crystal & space group & case & expt. & functional & result \\
\hline
FeCoNiPt & P4/mmm & on the lattice of FePdNiPt & unstrained Fe0.25Co0.25Ni0.25Pt0.25 (alloy, Fm-3m): saturation moment per atom = 1.456 μB (50 K, isothermal magnetization curve) & WC & net spin moment 1.42 μB per atom \\
TiMoS$_{3}$Se & P3m1 & -1.5% uniaxial strain along [11-20], other dimensions held & - & LDA & electronic DOS in a window of about ±0.2 eV centered on the Fermi energy 0.238 states/eV per atom; E(ε) − E(0) 2.135 meV per atom; uniaxial stress (+ tensile, − compressive) -2.384 GPa \\